Calculated properties

Within GGA-PBE, S (sulfur) (P3_221) (-1.5% uniaxial strain parallel to [1-100]) is found to have a computed smallest valence-to-conduction band gap at the same k-point of 2.038 eV.
CoPdSbAs (Pmm2) (+2.4% biaxial strain in (001), no Poisson relaxation) was studied in GGA-PBEsol (remark: doubtful: the k-mesh, or the interpolation on it, may be too coarse), where its DOS within ~0.2 eV of EF equals 0.626 states/eV per atom.
MgCdZn2S4 (P3m1) (+1.5% biaxial strain in (0001), no Poisson relaxation) was studied in mBJ, where its directionally averaged hole effective mass (harmonic mean) equals 0.797 mₑ.
AlB4N3As2 (Cm) (pressurized to 2 GPa) was studied in GFN1-xTB (tight binding) (remark: doubtful: it relaxed to a cell whose proportions differ from the given one's by over 8%), where its cell volume per atom equals 12 Å³ per atom.
Within GGA-PBE, RuIrSi4 (R-3m) is found to have a ρ of 7.275 g/cm³, a ⟨dNN⟩ of 2.458 Å and a mean bond length between the Ir site and its 8 nearest neighbours of 2.478 Å.
WReTe4 (P-6m2) (pressurized to 4 GPa) was studied in r²SCAN+rVV10, where its cell volume per atom equals 24 Å³ per atom.
Within GGA-PBE, ordered Zr0.5Hf0.5O2 (P-4m2) (pressurized to 9 GPa) (remark: without LO-TO splitting) is found to have a top zone-centre optical mode of 670 1/cm.
Within MACE-MPA-0 (machine-learned potential), Te (Pmma) (remark: doubtful) is found to have a cell volume per atom of 33 Å³ per atom. Measurements on Te (P3121) find a volume of 33.99 Å³/atom (diffraction).
Within GGA-PBE, TaTi3Si4 (Pmmm) (uniaxial strain ∥ [100]: +1.6%, transverse dimensions constant) is found to have a DOS within ~0.2 eV of EF of 0.592 states/eV per atom.
Within GGA-PBEsol, Ta5Pt3Si8 (Pm) is found to have a cell volume per atom of 15 Å³ per atom.
ZrTiCo2As2 (P-4m2) was studied in HSE03, where its computed smallest valence-to-conduction band gap at the same k-point equals 1.591 eV.
AgBPb (P6_3/mmc) was studied in GGA-PBEsol, where its E_f equals 1.1 eV per atom.
YLuPBi (R3m) was studied in MACE-MPA-0 (machine-learned potential) (remark: without LO-TO splitting), where its top zone-centre optical mode equals 254 1/cm.
Within GGA-PBEsol, half-Heusler TiNiGe is found to have an E_f of -0.7 eV per atom.
ordered Sn0.1Si0.9 (I-4m2) (uniaxial strain ∥ [001]: +1%, transverse dimensions constant) was studied in GFN1-xTB (tight binding), where its energy relative to the unstrained structure equals 0.876 meV/atom and its tension-positive uniaxial stress equals 1.213 GPa.
Cd6Hg2MgZnTe10 (Pm) (-2% biaxial strain parallel to (001)) was studied in PBE+D4, where its computed smallest valence-to-conduction band gap at the same k-point equals 0.253 eV.
Li2Be2CS (P4mm) was studied in PBE+D3(BJ), where its cell volume per atom equals 10 Å³ per atom.
AlB4N5 (R3m) (-2% biaxial strain in the (10-10) plane) was studied in GGA-PBEsol, where its average electron effective mass equals 0.47 mₑ.
Within r2SCAN meta-GGA, YScAlN3 (Cm) is found to have a computed E_gap of 0.8 eV.
AlNbO4 (aluminum niobate) (P2/c) was studied in WC, where its average electron effective mass equals 1.35 mₑ.
Au3In (Cmmm) was studied in DFT-LDA (remark: doubtful: it includes the strain energy of another functional's geometry), where its energy relative to the P-3m1 phase equals 49.36 meV/atom.
Pb4SSeTe2 (P2/m) was studied in GGA-PBE, where its mean bond length between the Pb site and its 6 nearest neighbours equals 3.172 Å.
Within GGA-PBE, ScBiFe2O6 (R3) is found to have a net magnetization of 0.0 Bohr magnetons per atom.
Sb4Ga3P5As2 (R3m) was studied in PET-OMAD-S (machine-learned potential) (remark: without LO-TO splitting), where its top zone-centre optical mode equals 349 1/cm.
SnGe3TeSe3 (Pm) (+1.6% biaxial strain parallel to (001)) was studied in rVV10, where its longest Te–neighbour distance in the first coordination sphere equals 2.861 Å.
Within GFN1-xTB (tight binding), AlB3P4 (Imm2) is found to have a DOS within ~0.2 eV of EF of 0.141 states/eV per atom.
PdCo2Si6 (Immm) was studied in GGA-PBE, where its computed E_gap equals 0.0 eV.
Within GGA-PBEsol, RbFeBr4 (P4/mmm) is found to have an E_f of -0.9 eV per atom.
Within GGA-PBEsol, HfZr2TiO8 (Pm) is found to have a smallest first-neighbour distance of oxygen of 1.800 Å and a longest O–neighbour distance in the first coordination sphere of 2.164 Å.
Na6PBi (R-3m) (+3.6% biaxial strain parallel to (0001)) was studied in PBE+D3(BJ), where its energy relative to the unstrained structure equals 11.51 meV/atom and its mean in-plane stress σ∥ (positive = tensile) equals 2.036 GPa.
Within DFT-LDA, a sheet of CrGeTe3 is found to have an IP of 5.1 eV.
Lu6V6Cu16Al (I4/mmm) was studied in GGA-PBE, where its maximum local spin moment equals 1.750 Bohr magnetons.